First-principles data

Cs2As2P in Fmmm / PBE0 / theoretical Eg 1.81 eV
Ca4FeMnNiC5 in Cm / HSE06 / theoretical Eg 0.00 eV
K2OsO2Cl4 in I4/mmm, (101)-oriented surface, slab thickness = 16.3 Å / LDA (remark: doubtful: the cells may differ in a second way, such as a distortion that only some of them made, so their differences needn't come from the stated change) / theoretical Eg 1.55 eV
In3GaBP2As3 in C2 / HSE06 / theoretical Eg 0.96 eV
hafnium titanium carbide (HfTi4C5) in I4/m, (110)-oriented surface, slab thickness = 9.8 Å / HSE06 / theoretical Eg 0.00 eV
ZrGeO4 in P21/c, (010)-oriented surface, slab thickness = 4.7 Å / HSE06 / theoretical Eg 4.58 eV
LaY2RhPd2Sn3 in Amm2 / AM05 / theoretical Eg 0.00 eV
Hf-Mn-In compound Hf2MnIn in P4/mmm / PBEsol / theoretical Eg 0.00 eV
Cd2Zn3Se5 in R3m, (11-20) surface, 6.1 Å film / SOGGA / theoretical Eg 1.68 eV
Pt-Ni-Al compound PtNi3Al4 in I4/mmm / PBEsol / theoretical Eg 0.00 eV
Hf-Re-Pt compound Hf2RePt in Cmmm / PBEsol / theoretical Eg 0.00 eV
Au-Ag-Zn compound Au3AgZn4 in R-3m / HSE06 / theoretical Eg 0.00 eV
Mg-Hf-Zn compound MgHfZn in P4/nmm / HSEsol+SOC / theoretical Eg 0.00 eV
Ag5Cu4 in P-3m1, (10-10) surface, 9.6 Å film / r2SCAN+SOC / theoretical Eg 0.00 eV
indium gallium arsenide (InGaAs2) in Amm2, (010)-oriented surface, slab thickness = 8.2 Å / SG4 / theoretical Eg 0.00 eV; vs measured: Ga0.5In0.5As (alloy): band gap = 0.8 eV (polycrystal, 100 K, direct, n = 5e16 to 2.5e18 cm-3, photoconductivity)
tantalum niobium selenide (TaNb3Se8) in R3m / r2SCAN+D3(BJ) / theoretical Eg 0.00 eV
Sc-Pt-Ni-Ga compound ScPtNiGa in P-6m2 / HSE06 / theoretical Eg 0.00 eV
NbV3O10 in Pm / rev-vdW-DF2 / theoretical Eg 1.39 eV
Nb-Rh-Co compound Nb2RhCo2 in P4/mbm, (100)-oriented surface, slab thickness = 10.1 Å / HSE06 / theoretical Eg 0.00 eV
2H-VS2, two-dimensional (2D) nanosheet, 4L / rev-vdW-DF2 / theoretical Eg 0.00 eV
Sr-Au-Sn compound Sr3Au2Sn2 in C2/m, (001)-oriented surface, slab thickness = 15.1 Å / HSE06 / theoretical Eg 0.00 eV
Sn3Si3Ge8 in Cm / HSE06 / theoretical Eg 0.41 eV
Ba2GeO2Te2 in P21/m, (010) surface, 15.9 Å film / HSE06 / theoretical Eg 1.76 eV
indium gallium selenide (InGa3Se4) in Pm-3m / HSE06 / theoretical Eg 0.00 eV
V-W-Ru compound V3WRu2 in Cmmm, (010)-oriented surface, slab thickness = 6.4 Å / PBEsol / theoretical Eg 0.00 eV
VRuNiGa in I-4m2, (100) surface, 5.7 Å film / HSE06 / theoretical Eg 0.00 eV
α-UO3 in P-3m1, (10-10)-oriented surface, slab thickness = 16.3 Å / r2SCAN / theoretical Eg 1.91 eV; vs measured: UO3 (P-3m1): band gap = 2.26 eV (film, UV-vis spectroscopy)
CuAl2AsSe2 in I-4m2, (100)-oriented surface, slab thickness = 3.9 Å / HSE12 / theoretical Eg 2.13 eV
iridium silicide (Ir2Si) in Pnma, (010)-oriented surface, slab thickness = 4.0 Å / HSE06 / theoretical Eg 0.00 eV
Mg4Cd4S4TeSe3 in I4/mmm / r2SCAN / theoretical Eg 0.00 eV
KAsF6 in C2/m, (001)-oriented surface, slab thickness = 8.4 Å / HSE06 / theoretical Eg 8.54 eV
La2Ni3PtSi2Ge2 in I212121 / HSE06 / theoretical Eg 0.00 eV